Simulation summary

PET-OMat-S (machine-learned potential) gives Pb5Ge4Si3 (P3m1) a bulk modulus K of 41 GPa. PBEsol+SOC predicts that Ni2Fe3 (Immm) has a total magnetic moment per atom of 1.74 Bohr magnetons per atom. In experiments on Fe0.6Ni0.4 (alloy, Fm-3m), the saturation moment per atom is 1.78 μB (magnetisation). vdW-DF2 predicts that InGeTe (R-3m) has a formation energy of -0.21 eV/atom. PBEsol+SOC gives WTiS3Te (P3m1) a D(E) averaged from about 0.2 eV below to about 0.2 eV above E_F of 0.462 states/eV per atom and a highest spin magnetic moment among all atomic sites of 0.000 μ_B. optB88-vdW predicts that Pb2CdS3 (lead cadmium sulfide) (Immm) has a mean atomic volume of 24.8 Å^3/atom. MN15-L gives PbGe2Si5 (I-42m) a calculated bandgap energy of 0.56 eV. DFT-PBEsol gives stannite Cu2CdSiTe4 (I-42m) (+1% biaxial strain in the (001) plane) a mean atomic volume of 27.5 Å^3/atom. PET-OMAD-S (machine-learned potential) gives La2ScGe2 (lanthanum scandium germanide) (Immm) a frequency of the lowest Γ-point optical mode (negative values denote imaginary frequencies) of 86.76 cm^-1. DFT-PBEsol predicts that eta-AuSn4 (Ccce) (uniaxial [100] strain of +3%) has a frequency of the lowest Γ-point optical mode (negative values denote imaginary frequencies) of 27.95 cm^-1. DFT-PBEsol predicts that intermetallic Ti4Fe (I4/m) (remark: without LO-TO splitting) has a highest optical phonon frequency at Γ of 284 cm^-1. DFT-PBEsol gives Al5N2As3 (R3m) (keeping the Ga5N2As3 lattice) (remark: without LO-TO splitting) a highest optical phonon frequency at Γ of 654 cm^-1. DFT-r2SCAN predicts that InAl3 (Cmmm) has a calculated bandgap energy of 0.00 eV. DFT-HSE06 gives Ba2CuS3 (Immm) (remark: without LO-TO splitting) a highest optical phonon frequency at Γ of 294 cm^-1. DFT-r2SCAN gives V2W (I4/mmm) a volumetric mass density of 11.24 g/cm^3, a mean nearest-neighbour distance of 2.629 Å, a unit-cell edge length a of 3.046 Å, a unit-cell parameter c of 9.096 Å and an average nearest-neighbor distance at the 14-coordinate V site of 2.808 Å. DFT-r2SCAN predicts that Y3SeP2 (Immm) has a D(E) averaged from about 0.2 eV below to about 0.2 eV above E_F of 0.248 states/eV per atom, a polycrystalline shear modulus in the Voigt-Reuss-Hill approximation of 61.44 GPa, a Young's modulus E in the Hill approximation of 149.7 GPa, a ν_H of 0.218, a longitudinal acoustic velocity (polycrystalline average) of 5.923 km s⁻¹ and an aggregate shear-wave velocity V_S of 3.555 km s⁻¹. DFT-r2SCAN predicts that GeS2 (P2_1) has a mean atomic volume of 25.3 Å^3/atom. In the lab, GeS2 (I-42d) shows a volume of 22.88 Å³/atom (diffraction). DFT-PBEsol predicts that intermetallic TaRuFeZn (F-43m) has a formation energy of -0.19 eV/atom. PET-OMat-S (machine-learned potential) predicts that ordered Si0.3Ge0.7 (R3m) (-1% isotropic strain within the (0001) plane) has a mean atomic volume of 22.3 Å^3/atom. DFT-PBEsol gives ordered CaMg2S0.5Se2.5 (P-1) a bulk modulus K of 60 GPa. HSE12s gives AuNO3 (R-3c) a calculated bandgap energy of 1.85 eV. DFT-HSE06 predicts that La2Si2Te (R-3m) has a formation energy of -1.22 eV/atom. DFT-r2SCAN predicts that 1T-PdTe2 ([11-20] axis strained by +2%, remaining dimensions unchanged) has a frequency of the lowest Γ-point optical mode (negative values denote imaginary frequencies) of 72.20 cm^-1. AM05+SOC gives Cu2Al3 (I4/mmm) a D(E) averaged from about 0.2 eV below to about 0.2 eV above E_F of 0.338 states/eV per atom. rVV10 predicts that intermetallic Rh3NiGa2 (P-3m1) (shear strain of +0.75% between the [0001] and [11-20] directions) has a calculated bandgap energy of 0.00 eV.